formula & symmetry & case & method & mean atomic volume [A^3/atom] & measured \\
\hline
β-MoB2 & R-3m & at 5 GPa & HSE12s & 8.8 & MoB2 (P6/mmm) at ambient pressure: volume 8.14 Å³/atom (diffraction) \\